[r²SCAN+D3(BJ)-ATM] cubic BAs (F-43m), +3% uniaxial strain along [001]: average volume per atom = 13.8 Å3/atom [expt.: unstrained BAs (F-43m): volume = 13.63 Å³/atom (diffraction)]
[AM05] L11 PdPt: average volume per atom = 14.6 Å3/atom